DFT results

r2SCAN run on LiHS (space group Pmc21), Br substituting for S (site 1 of 2), 1 in 8 finished: a-axis lattice constant = 6.128 angstrom, lattice constant b = 3.955 angstrom, unit-cell parameter c = 7.844 angstrom, average distance from the dopant site to its nearest neighbor = 2.510 angstrom, per-atom volume change ΔV/V_0 = 1.663 %
PBEsol run on Ge2Sb2Te5 (GST-225) (space group Cm), (010) surface, 9.0 Å slab (remark: doubtful: the cell's symmetry or starting geometry may have kept it from a lower structure) finished: work function φ = 4.6 eV [experimental value: Ge2Sb2Te5 (metastable rock salt, Fm-3m): work function 5.1 eV (film, (111) face, laser photoemission)]